Calculated properties

At the DFT (LDA) level, ordered Cd0.25Zn0.75Te0.25S0.25Se0.5 (#38) shows a mean atomic volume of 23.6 Å^3/atom.
According to rVV10, gamma-GaSe (R3m) (-1% uniaxial strain along [1-100]) has a mean atomic volume of 25.5 Å^3/atom. Experiment gives unstrained GaSe (P63/mmc) a volume of 24.24 Å³/atom (diffraction).
According to OFR2, SrClBr (P21/m) has a mean atomic volume of 31.3 Å^3/atom.
According to DFT (LDA), the yttrium scandium indium nitride YSc2InN (#123) has a mean atomic volume of 18.1 Å^3/atom.
According to MACE-MPA-0 (machine-learned potential), CaZrCo2 (P4/mmm) has a mean atomic volume of 18.0 Å^3/atom.
According to optPBE-vdW, Pt3Tl (Pm-3m) has a mean atomic volume of 17.5 Å^3/atom.
According to DFT-PBEsol, ZnCd3Te4 (Amm2) has a mean atomic volume of 32.5 Å^3/atom.
According to DFT-PBEsol, IrCu8 (I4/mmm) (+1.5% uniaxial strain along [110]) has a mean atomic volume of 11.7 Å^3/atom.